Computed values

Q: What does r²SCAN give for L12 MnPt3?
A: The near-Fermi-level density of states (DOS, window half-width ≈ 0.2 eV) is 0.680 states/eV per atom, the electron spin polarization in an energy window around EF is 16.08 % and the largest single-site spin moment (m_max) is 4.055 Bohr magnetons.
Experimentally, MnPt3 (Pm-3m) has an ordered moment of 3.6 μB (for Mn, 77 K, neutron diffraction with magnetization).

Task: estimate the HSE06@PBE result for KNbO2S [P4mm, No. 99] (under biaxial strain of +3% in the (001) plane).
Answer: calculated minimum direct band gap 3.388 eV

Q: What does GGA-PBE give for Mn6Ga2CN [P4/mmm]?
A: The V/N is 10.9 A^3/atom.

Task: estimate the PBEsol+D3 result for ordered CdSe0.5Te0.5 [R3m, No. 160] (remark: doubtful: it includes the strain energy of another functional's geometry).
Answer: ΔEf -0.40 eV per atom

Task: estimate the rev-vdW-DF2 result for MoO3 [Cmcm, No. 63] (under biaxial strain of +3% in the (010) plane) (remark: doubtful: the gap is so narrow that the bands may be crossed or inverted).
Answer: calculated minimum direct band gap 0.736 eV
Experimentally, MoO3 (orthorhombic alpha-MoO3, Pnma) has a smallest direct gap of 3.2 eV (nanostructure, diffuse reflectance spectroscopy).

Q: What does LDA (VWN) give for Mn [Fmmm, No. 69]?
A: The magnetic moment is 0.00 μB/atom.

Q: What does r2SCAN+rVV10 give for InCrO3 [Pna21, No. 33]?
A: The magnetic moment is 0.60 μB/atom.

Task: estimate the DFT-LDA result for HfNi2Si2 [I4/mmm, No. 139] (remark: doubtful: it includes the strain energy of another functional's geometry).
Answer: ΔEf -0.82 eV per atom